DFT results

1. YSc2InN4 [P2/m, no. 10]: PET-MAD-S 1.6 (machine-learned potential) volume 12.5 A^3/atom
2. Ta2NbC3 [C2/m, no. 12]: GGA-PBEsol volume 11.0 A^3/atom
3. spinel CdGa2O4 [Fd-3m]: MACE-MPA-0+D3(BJ) (machine-learned potential) volume 11.6 A^3/atom
4. m-HfO2: GGA-PBEsol volume 11.4 A^3/atom [experimental value: volume 11.53 Å³/atom (diffraction)]
5. TiMoSi2 [Pmn21, no. 31]: GGA-PBEsol volume 14.2 A^3/atom
6. Li2Ag5 [C2/m, no. 12]: GGA-PBEsol volume 16.0 A^3/atom
7. Cs2ScInF6 [Fm-3m, no. 225]: PET-MAD-S 1.6 (machine-learned potential) volume 20.3 A^3/atom
8. fcc Cu: PBE+D3(BJ) volume 11.4 A^3/atom [experimental value: volume 11.79 Å³/atom (293 K, diffraction)]
9. In2ScGaAl2N6 [Cm, no. 8]: GGA-PBE volume 13.2 A^3/atom
10. YFe3 [R-3m]: GGA-PBE volume 15.1 A^3/atom
11. Al4PAs2Sb [P-42m]: r²SCAN volume 23.8 A^3/atom
12. ordered InSe0.5S0.5 [Pmn21, no. 31]: PET-OMat-S (machine-learned potential) volume 27.9 A^3/atom
13. ilmenite-type ZnSnO3: GGA-PBE volume 11.9 A^3/atom
14. ordered MgIn1.5Ga0.5O4 [R-3m, no. 166]: GGA-PBE volume 12.6 A^3/atom
15. ordered Hf0.5Zr0.5O2 [Pmmn, no. 59]: SevenNet-l3i5 (machine-learned potential) volume 11.5 A^3/atom
16. La2CdSi [Amm2, no. 38]: MACE-MPA-0 (machine-learned potential) volume 29.0 A^3/atom
17. Mg2ZnO3 [P21/m, no. 11]: DFT-LDA volume 9.1 A^3/atom
18. 2H-SnS2 [P-3m1, no. 164]: PBE+D3(BJ) volume 22.4 A^3/atom
19. vacancy-ordered double perovskite Cs2PtCl6: r²SCAN volume 30.7 A^3/atom [experimental value: volume 29.35 Å³/atom (diffraction)]
20. ordered Mg2TiSi0.5Ge0.5O6 [R3, no. 146]: SevenNet-l3i5+D3(BJ) (machine-learned potential) volume 9.8 A^3/atom
21. K2Ga3 [I4/mmm]: vdW-DF-cx volume 27.5 A^3/atom
22. MgH2MoO5 [P-1, no. 2]: MACE-MPA-0 (machine-learned potential) volume 12.6 A^3/atom [experimental value: volume 11.79 Å³/atom (diffraction)]
23. Na4MgTe2Br2 [I4/mmm, no. 139]: PET-MAD-S 1.6 (machine-learned potential) volume 27.1 A^3/atom
24. wurtzite HgS [P63mc, no. 186]: PET-OMat-S+D3(BJ) (machine-learned potential) volume 26.0 A^3/atom [experimental value: HgS (F-43m): volume 25.05 Å³/atom (diffraction)]
25. Ca4PAsI2 [C2/m]: GGA-PBE volume 30.8 A^3/atom
26. TiMo2 [P21/m, no. 11]: EAM (force field) volume 16.3 A^3/atom
27. ordered Si0.375Ge0.625 [P-43m, no. 215]: r²SCAN volume 21.8 A^3/atom
28. GaSb-I: DFT-LDA volume 27.8 A^3/atom
29. ordered W0.5Mo0.5Se0.5S1.5 [P3m1, no. 156]: MACE-MPA-0+D3(BJ) (machine-learned potential) volume 18.4 A^3/atom
30. In3AsSb2 [I-4m2, no. 119]: GGA-PBEsol volume 32.5 A^3/atom
31. K2NiF4-type Ba2PbO4: GGA-PBE volume 18.3 A^3/atom [experimental value: volume 17.53 Å³/atom (diffraction)]
32. Nb2OC [Imm2, no. 44]: SevenNet-0 (machine-learned potential) volume 11.5 A^3/atom